Calculated properties

## As9 Ir4 La1 Sn3 [No. 146]
DFT-HSE06 results
theoretical smallest direct gap: 0.64 eV
theoretical E<sub>g</sub> (with SOC): 0.47 eV

## K5P3S8 [P1]
HSE06+D3 results
theoretical smallest direct gap: 3.89 eV
density: 2.24 g/cm³
ΔE vs. competing phases: 13 meV atom⁻¹

## Ag1 Cd2 Ga1 Te4 [No. 121]
r2SCAN+rVV10 results
theoretical smallest direct gap: 0.96 eV

## Sr(PF6)Cl [P4/nmm]
DFT-HSE06 results
theoretical smallest direct gap: 7.47 eV

## Tl2BrF [R-3m]
DFT-HSE06 results
theoretical smallest direct gap: 2.75 eV

## CsInW2O8 [P-3]
DFT-HSE06 results
theoretical smallest direct gap: 6.38 eV

## Al2 B1 O12 P3 [No. 82]
DFT-HSE06 results
theoretical smallest direct gap: 8.03 eV

## Br1 I1 Zr1 [No. 12]
DFT-HSE06 results
theoretical smallest direct gap: 0.96 eV

## O10 Ti1 U1 V2 [No. 15]
DFT-HSE06 results
theoretical smallest direct gap: 3.56 eV

## O10 Rb1 Sr2 Ta3 [No. 123]
DFT-HSE06 results
theoretical smallest direct gap: 3.99 eV
density: 6.76 g/cm³
ΔE vs. competing phases: 5 meV atom⁻¹

## Ag2 Ga1 I1 Se2 [No. 9]
DFT-HSE06 results
theoretical smallest direct gap: 1.65 eV

## Fe1 P8 Ru1 [No. 5]
DFT-HSE06 results
theoretical smallest direct gap: 2.05 eV

## I1 Li1 Mg2 O6 [No. 146]
DFT-HSE06 results
theoretical smallest direct gap: 5.00 eV

## rhombohedral perovskite CsGeCl<sub>3</sub>
DFT-HSE06 results
theoretical smallest direct gap: 3.14 eV
density: 3.05 g/cm³
experiment: CsGeCl3 (hexagonal): density = 3.15 g/cm³ (298 K)

## VSbO4 [P21/m]
DFT-HSE06 results
theoretical smallest direct gap: 3.40 eV

## LiYF4 [P4/nbm]
DFT-HSE06 results
theoretical smallest direct gap: 9.75 eV
experiment: LiYF4 (scheelite, I41/a): band gap = 10.3 eV (single crystal)

## Mo1 O4 Sc1 [No. 12]
DFT-HSE06 results
theoretical smallest direct gap: 1.64 eV

## wurtzite InAs [No. 186]
DFT-HSE06 results
theoretical smallest direct gap: 0.47 eV
experiment: InAs (wurtzite, P63mc): band gap = 0.44 eV (nanostructure, 300 K, polarized photocurrent spectroscopy)

## Sr3SnS4 [Pm-3m]
DFT-HSE06 results
theoretical smallest direct gap: 0.86 eV

## K2SnSi2O7 [R-3]
DFT-HSE06 results
theoretical smallest direct gap: 6.46 eV

## rhombohedral BiI3 [R-3]
DFT-HSE06 results
theoretical smallest direct gap: 3.13 eV
experiment: smallest direct gap = 1.96 eV (single crystal, spectroscopic ellipsometry)

## Hf1 Se3 Zn1 [No. 36]
HSE06+D3 results
theoretical smallest direct gap: 1.55 eV
theoretical E<sub>g</sub> (with SOC): 1.33 eV
density: 6.82 g/cm³
ΔE vs. competing phases: 121 meV atom⁻¹

## Li1 Na3 O6 Ti2 [No. 15]
DFT-HSE06 results
theoretical smallest direct gap: 5.07 eV
density: 3.58 g/cm³
ΔE vs. competing phases: 11 meV atom⁻¹

## Cr2 Ni1 S2 Se2 [No. 12]
DFT-r2SCAN results
theoretical smallest direct gap: 0.67 eV

## Ni2 S3 Tl1 [No. 164]
DFT-HSE06 results
theoretical smallest direct gap: 1.00 eV

## half-Heusler LiAlSi
DFT-r2SCAN results
theoretical smallest direct gap: 2.23 eV

## H6 In1 O6 P3 [No. 148]
DFT-HSE06 results
theoretical smallest direct gap: 6.64 eV

## Na3VO4 [R3c]
DFT-r2SCAN results
theoretical smallest direct gap: 4.06 eV

## Bi1 Nb1 O4 [No. 15]
DFT-HSE06 results
theoretical smallest direct gap: 3.78 eV
experiment: Bi1 Nb1 O4 (P-1): optical gap = 3.36 eV (at an unstated temperature, by diffuse reflectance, on a polycrystal)

## Cl1 I1 Sb2 Se2 [No. 31]
DFT-HSE06 results
theoretical smallest direct gap: 2.22 eV

## K1 Mo3 O9 [No. 12]
r2SCAN+U results
theoretical smallest direct gap: 0.43 eV

## pyrite FeS<sub>2</sub> [No. 205]
DFT-HSE06 results
theoretical smallest direct gap: 2.18 eV